Calculated properties

| crystal | space group | case | functional | remark | result | experiment |
|---|---|---|---|---|---|---|
| InGaAlP3 | Imm2 | - | LDA | - | harmonic mean of the directional hole effective masses 0.223 m_0 | - |
| tetragonal Cu2HgI4 | - | -2.4% strain applied along the [110] axis | LDA | doubtful: the gap is so narrow that the bands may be inverted | electron band mass 0.09 m_0 | - |
| Li | Im-3m | - | MACE-MPA-0 (machine-learned potential) | - | polycrystalline shear modulus in the Voigt-Reuss-Hill approximation 8.56 GPa; E_VRH 22.01 GPa; C11 21.86 GPa; C12 14.66 GPa; C44 15.10 GPa; Poisson's ratio (Voigt–Reuss–Hill average) 0.285 | shear modulus 4.3 GPa (bcc), Young's modulus 11.5 GPa (bcc), C11 13.5 GPa (bcc, 298 K), C12 11.44 GPa (bcc, single crystal, 298 K), C44 10.8 GPa (bcc, single crystal, 78 K, adiabatic), Poisson's ratio 0.36 (bcc) |
| Ga3B2P5 | R3m | - | LDA | - | electron band mass 0.34 m_0 | - |
| BiVSe4 | Cmcm | - | PBEsol | - | volume 28.4 Å^3/atom | - |
| CdCoO2 | P-4m2 | - | PBEsol | not the ground state; without LO-TO splitting | ω_max(Γ) 451 cm-1 | - |
| TaTiCo6 | P-6m2 | - | MACE-MPA-0 (machine-learned potential) | - | lowest zone-center optical phonon frequency (negative if imaginary) 93.44 cm-1 | - |
| Ag2WO4 | Fd-3m | - | PBEsol | - | mass density 7.737 g/cm3; average nearest-neighbor distance 1.983 angstrom; unit cell dimension a 9.268 angstrom; mean distance between the silver site and the 6 closest atoms 2.442 angstrom | a = 9.35 Å (powder); Ag2WO4 (high-temperature, Pnn2): density 7.88 g/cm³ |